| Crystal | Symmetry | System | Functional | Remark | Result | measured |
|---|---|---|---|---|---|---|
| Sc$_{2}$GaP$_{3}$ | #187 | - | LDA | - | near-Fermi-level density of states (DOS, window half-width ≈ 0.2 eV) 0.245 states/eV per atom | - |
| K$_{2}$TaNbO$_{6}$ | #38 | - | PBEsol | - | formation enthalpy -2.46 eV atom⁻¹ | - |
| NiS | Fm-3m | +4.5% uniaxial strain along [111] | LDA | - | near-Fermi-level density of states (DOS, window half-width ≈ 0.4 eV) 0.783 states/eV per atom; largest single-site spin moment (m$_{max}$) 0.000 μ_B | unstrained NiS (B8, P63/mmc): ordered moment = 1.5 μB (for Ni, 0 K) |
| BaSrTi$_{2}$O$_{6}$ | #38 | -2.4% (001) biaxial strain | WC | - | calculated lowest direct bandgap 2.249 eV | BaSrTi2O6 (alloy, Pm-3m): smallest direct gap = 3.96 eV (film, optical transmittance) |
| Fe$_{7}$Co | #229 | - | LDA | - | magnetization M 2.04 μB per atom | - |
| MoReS$_{4}$ | #187 | - | LDA | doubtful: it includes the strain energy of another functional's geometry | formation enthalpy -0.76 eV atom⁻¹ | - |
| cubic CdS | #216 | - | SCAN | - | calculated lowest direct bandgap 1.473 eV | band gap = 2.4 eV (zincblende, 300 K, direct) |
| orthorhombic BaSrHf2O6 | Amm2 | (001)-plane biaxial strain: +2% | mBJ | - | electron effective mass 0.54 m_e | - |
| Cu$_{2}$InGaO$_{4}$ | #164 | -2.4% (0001) biaxial strain | PBE | - | total energy per atom referenced to zero strain 9.832 meV per atom; direction-averaged in-plane stress σ$_{ip}$ (positive for tension) -5.142 GPa | - |
| Al5P2As3 | Cm | on the lattice of Ga5P2As3 | PBEsol | - | average nearest-neighbor distance 2.393 angstrom; mean Al-site bond distance (CN = 4) 2.412 angstrom | - |
| Mn$_{2}$VMoO$_{8}$ | #12 | - | PBE+U | - | formation enthalpy -2.12 eV atom⁻¹ | - |
| CdZn$_{2}$S$_{3}$ | #156 | -1.5% uniaxial strain parallel to [11-20] | PBE | - | total energy per atom referenced to zero strain 1.288 meV per atom; σ (uniaxial, tension positive) -1.075 GPa | - |
| VSnSe2S2 | P3m1 | - | r²SCAN+rVV10 | - | magnetization M 0.17 μB per atom | - |
| HfVN$_{2}$ | #187 | - | PBEsol | doubtful | calculated density 10.83 g/cm3 | - |
| Ge$_{3}$Si | #160 | -2.25% (0001) biaxial strain | PBEsol | - | total energy per atom referenced to zero strain 13.68 meV per atom; direction-averaged in-plane stress σ$_{ip}$ (positive for tension) -4.485 GPa | - |
| Cs$_{2}$AgCoF$_{6}$ | #225 | - | PBEsol | - | spin polarization P close to the Fermi level -71.36 %; largest single-site spin moment (m$_{max}$) 2.859 μ_B | - |
| SrEu3O4 | Pm-3m | - | PET-OMat-S (machine-learned potential) | - | mean atomic volume 16.7 Å³ per atom | - |
| BaBiO3 | Pm-3m | started as Pm-3m | PBE | - | mean atomic volume 17.7 Å³ per atom | BaBiO3 (C2/m): volume = 16.42 Å³/atom (diffraction) |
| GaAl2N3 | Immm | -0.8% uniaxial strain along [100] | PBEsol | - | mean atomic volume 8.6 Å³ per atom | - |
| InGa$_{6}$AlN$_{8}$ | #111 | +1.2% (001) biaxial strain | PBE | - | out-of-plane strain ε$_{⊥}$ for the (001) orientation -1.331 % | - |
| alpha-Zr | - | - | LDA | - | mean atomic volume 21.8 Å³ per atom | volume = 23.28 Å³/atom (diffraction) |
| zinc-blende GaP | F-43m | - | SCAN | without LO-TO splitting | highest-frequency Γ mode without LO–TO splitting 360 1/cm | highest zone-centre phonon = 367.3 cm⁻¹ (zinc blende, 300 K, Raman scattering) |
| HgSe | #154 | - | PET-OMat-S (machine-learned potential) | - | frequency of the lowest Γ-point optical mode (negative values denote imaginary frequencies) 28.59 1/cm | - |
| HfPtS4 | P2/m | -3.6% biaxial strain in the (100) plane | PBE+D3(BJ) | - | lattice constant a 5.802 angstrom; b-axis length 3.460 angstrom; cell length c 5.650 angstrom; calculated density 7.354 g/cm3; average nearest-neighbor distance 2.429 angstrom; min. S–1NN distance 2.400 angstrom | - |